First-principles data

Crystal, Space group, Case, Method, Result, experimental value
Al₃Cu₂Pt, #164, -, PET-OMat-S (machine-learned potential), elastic modulus C44 30.60 GPa; Hill-averaged Poisson ratio 0.401; longitudinal wave velocity of the polycrystalline aggregate 4.652 km s⁻¹; aggregate shear-wave velocity VS 1.893 km s⁻¹; θD^el 266.3 K, -
Zn₂AgHf, #225, fixed LaAgZn₂ cell, MACE-MPA-0 (machine-learned potential), compression modulus 16 GPa, -
CaTlSbCl₆, #149, -, r2SCAN, formation enthalpy -1.61 eV atom⁻¹, -
Al₂Co₄MoTa, #123, -, PBEsol, magnetic moment per atom 0.55 μB per atom, -
Ca3Ta2O3S4, P63, -, PBEsol, theoretical band-gap energy 0.00 eV, -
LiNi₄Hf, #216, -, r2SCAN, formation enthalpy -0.32 eV atom⁻¹, -
Co₃FeN, #221, under uniaxial strain of -1.2% in the [110] direction, PBEsol, magnetic moment per atom 1.46 μB per atom, -
Fe₅VS₈, #6, ε_biax = -0.8% in the (001) plane, r2SCAN, DOS near EF (about ±0.4 eV) 0.647 states/eV per atom; elastic strain energy 1.137 meV atom⁻¹; mean in-plane stress (negative in compression) -1.374 GPa, -
WSc₆O₁₂, #148, under uniaxial strain of +1% in the [11̄00] direction, MACE-MPA-0 (machine-learned potential), mean atomic volume 11.8 Å^3/atom, unstrained WSc6O12 (R-3): volume = 11.66 Å³/atom (diffraction)
PuCo2Si2, Fmmm, -, PBEsol, longest center-to-vertex distance in the Si coordination polyhedron 2.472 angstrom, -
antiperovskite Li₃SeH, -, ε_biax = -0.5% in the (111) plane, PBEsol, elastic strain energy 0.304 meV atom⁻¹; mean in-plane stress (negative in compression) -0.550 GPa, -
Rb3K2LiSb2, R-3m, -, evGW0@r2SCAN, theoretical minimum vertical band gap 1.853 eV, -